According to r2SCAN, cubic tin disulfide (SnS2) (Fd-3m) has a lattice parameter a of 10.44 Å, a ρ of 4.274 g cm⁻³, an avg. NN distance rNN of 2.578 Å, a shortest bond length from S to its first coordination sphere of 2.578 Å and a distance from sulfur to the furthest atom in its first coordination sphere of 2.578 Å. As measured, SnS2 (berndtite (beta), P-3m1) has a density of 4.46 g/cm³.

At the PBE level, cubic barium zirconate (-1.5% biaxial strain parallel to (001)) shows an energy relative to the unstrained structure of 7.627 meV/atom and a half-trace of the in-plane stress tensor (compression negative) of -5.304 GPa.

According to PBE, monoclinic AlN4Sc2Y (C2/m) (-2% biaxial strain parallel to (100)) has a lattice parameter a of 10.71 Å, a lattice parameter b of 3.135 Å, a unit-cell parameter c of 5.479 Å, a ρ of 4.787 g cm⁻³, an avg. NN distance rNN of 2.185 Å and a shortest bond length from Y to its first coordination sphere of 2.311 Å.

According to HSE06@PBE, 2H-MoTe2 (P63/mmc) (at 1.5 GPa) has a calculated band gap of 0.97 eV. Experimentally, MoTe2 (2H (alpha), P63/mmc) at ambient pressure has a band gap of 0.96 eV (77 K, scanning tunneling spectroscopy).

At the LDA level, monoclinic AlAsGa3N2P (Cm) (+1.5% biaxial strain parallel to (010)) shows an electronic DOS in a window of about ±0.2 eV centered on the Fermi energy of 0.107 states/eV per atom, an energy relative to the unstrained structure of 4.241 meV/atom and a half-trace of the in-plane stress tensor (compression negative) of 2.973 GPa.

According to revTPSS, Ni5Ga3 (Cmmm) has an electronic DOS in a window of about ±0.2 eV centered on the Fermi energy of 0.497 states/eV per atom.

At the PBE level, wurtzite silicon carbide shows a calculated band gap of 2.38 eV. In the lab, it shows a band gap of 3.33 eV (2H, indirect, exciton gap).

According to PBE, monoclinic NbSi4W (C2/m) (uniaxial [010] strain of -1.5%) has a lattice parameter a of 8.692 Å, a lattice parameter b of 3.206 Å, a unit-cell parameter c of 6.561 Å, a ρ of 7.627 g cm⁻³, an avg. NN distance rNN of 2.643 Å and a shortest bond length from W to its first coordination sphere of 2.640 Å.

According to LDA, cubic vanadium disulfide (VS2) (Pa-3) has a calculated band gap of 0.00 eV.

At the rigid-ion Morse (force field) level, rhombohedral nickel oxide (NiO) (R-3m) shows a volume of 9.2 A^3/atom. When NiO (Fm-3m) is measured, the volume is 9.11 Å³/atom (diffraction).

According to SevenNet-0+D3(BJ) (machine-learned potential), orthorhombic CaO6SrZr2 (Imm2) has a wavenumber of the lowest-lying optical phonon at the Brillouin zone centre (negative if imaginary) of -54.65 cm^-1.

At the MACE-MPA-0 (machine-learned potential) level, trigonal AlGaN2 (P3m1) shows a volume of 11.2 A^3/atom.

At the MACE-MPA-0 (machine-learned potential) level, orthorhombic Al3GaSb4 (I212121) shows an E_form of -0.17 eV atom⁻¹.

According to WC, orthorhombic HfO5Sc2 (Cmc21) (-3.6% uniaxial deformation along [100], cell otherwise fixed) has an energy relative to the unstrained structure of 15.74 meV/atom and a uniaxial normal stress (compression negative) of -10.81 GPa.

According to LDA, ScVAs3I3 (Pm) (+2.4% biaxial strain in the (001) plane) has a net spin moment of 0.27 μB per atom.

At the MACE-MPA-0 (machine-learned potential) level, rock-salt tin antimonide (Fm-3m) (uniaxial [001] strain of +0.5%) shows an energy relative to the unstrained structure of 0.264 meV/atom and a uniaxial normal stress (compression negative) of 0.572 GPa.